Simulation summary

Q: What does PBEsol give for Ga$_{5}$PAsSb$_{3}$ in R3m (biaxially strained by +1.6% in the (10-10) plane, cell otherwise fixed)?
A: The lowest zone-center optical phonon frequency (negative if imaginary) is 35.02 cm-1.

Task: estimate the r²SCAN+D3(BJ)-ATM result for Ti$_{2}$Ge$_{5}$C$_{7}$ in R3m (ε$_{biax}$ = -1.2% in the (0001) plane).
Answer: calculated direct band gap 1.647 eV

Task: estimate the r2SCAN result for Cd5SSe3Te in R3m.
Answer: lowest zone-center optical phonon frequency (negative if imaginary) 22.04 cm-1

Q: What does r2SCAN give for Cu$_{2}$HgSiS$_{4}$ in I-42m?
A: The formation enthalpy is -0.50 eV/atom.

Task: estimate the r2SCAN result for La$_{2}$TiNbGe$_{2}$ in P-4m2 (remark: without LO-TO splitting).
Answer: maximum zone-center phonon frequency (no LO-TO splitting) 262 cm-1

Q: What does optPBE-vdW give for TaVNbRu in Imma?
A: The mean atomic volume is 15.9 Å³ per atom.

Task: estimate the r2SCAN result for GdRhH6 in R-3m.
Answer: mean atomic volume 8.4 Å³ per atom

Task: estimate the TASK result for WZr$_{2}$S$_{3}$Se$_{3}$ in P3m1.
Answer: calculated energy band gap 0.00 eV

Task: estimate the SevenNet-0 (machine-learned potential) result for Ir2Co5NiGe4 in Fmm2.
Answer: lowest zone-center optical phonon frequency (negative if imaginary) 26.69 cm-1

Q: What does PET-OMAD-S (machine-learned potential) give for CsTaOBrCl3 in P1 (remark: without LO-TO splitting)?
A: The maximum zone-center phonon frequency (no LO-TO splitting) is 512 cm-1.

Task: estimate the HSEsol result for Zr$_{2}$N in I4$_{1}$/amd (biaxially strained by +4.5% in the (001) plane, cell otherwise fixed).
Answer: D(E) averaged from about 0.2 eV below to about 0.2 eV above E$_{F}$ 0.354 states/eV per atom, elastic strain energy 84.14 meV per atom and mean in-plane stress σ$_{∥}$ (positive = tensile) 16.65 GPa

Task: estimate the HSE06 result for Cr3MnAl2 in P4mm (on the lattice of Cr3MnGa2).
Answer: lowest zone-center optical phonon frequency (negative if imaginary) 165.5 cm-1

Q: What does r²SCAN0 give for Cd5HgSSe5 in R3?
A: The calculated direct band gap is 2.283 eV.

Task: estimate the HSE06 result for MgGaTlSe$_{2}$Te$_{2}$ in C2 (under +3% shear between [001] and [010]).
Answer: lowest zone-center optical phonon frequency (negative if imaginary) 52.51 cm-1

Task: estimate the r²SCAN-L result for In$_{3}$GaP$_{3}$Sb in R3m.
Answer: orientationally averaged effective hole mass (harmonic average) 0.116 mₑ

Q: What does SevenNet-0 (machine-learned potential) give for Sc6Pd3LiAg2 in Immm?
A: The compression modulus is 83 GPa.

Q: What does PBEsol+DMFT give for CrAs$_{2}$ in C2/m (+1.5% uniaxial deformation along [001])?
A: The maximum long-time d-shell magnetic moment in the paramagnetic phase is 0.384 μB, the largest equal-time local magnetic moment of any d shell is 2.000 μB and the mass enhancement factor is 1.365.

Task: estimate the PBEsol result for ScAuF$_{4}$ in P4/mmm.
Answer: effective mass of electrons 0.58 mₑ

Q: What does PBEsol give for C15 YNi$_{2}$ (in the CmNi2 lattice) (remark: without LO-TO splitting)?
A: The maximum zone-center phonon frequency (no LO-TO splitting) is 272 cm-1.

Task: estimate the vdW-DF3-opt2 result for K$_{2}$CdZrO$_{4}$ in I-4 (remark: doubtful).
Answer: orientationally averaged effective hole mass (harmonic average) 3.000 mₑ

When unstrained V3Sn (Pm-3n) is measured, the volume is 15.44 Å³/atom (diffraction).
Task: estimate the CHGNet 0.3.0 (machine-learned potential) result for A15 V$_{3}$Sn in Pm-3n (ε$_{biax}$ = +1% in the (001) plane).
Answer: mean atomic volume 15.4 Å³ per atom

Q: What does PBEsol give for B27 TiSi (under +2.25% shear between [100] and [010])?
A: The lowest zone-center optical phonon frequency (negative if imaginary) is 170.7 cm-1.

Q: What does HSE06 give for Au$_{2}$CrO$_{2}$ in P-3m1 (ε$_{biax}$ = +1% in the (0001) plane) (remark: doubtful: the k-mesh, or the interpolation on it, may be too coarse)?
A: The magnetic moment is 0.59 Bohr magnetons per atom.

Q: What does r2SCAN give for Rh$_{3}$Co in Pm-3m (remark: without LO-TO splitting)?
A: The maximum zone-center phonon frequency (no LO-TO splitting) is 217 cm-1.